{"formula": "dreyerite (bismuth vanadate)", "xc": "HISS", "remark": "without LO-TO splitting", "maximum zone-center phonon frequency (no LO-TO splitting) [1/cm]": 937, "measured": "highest zone-centre phonon 858 cm⁻¹ (Raman)"}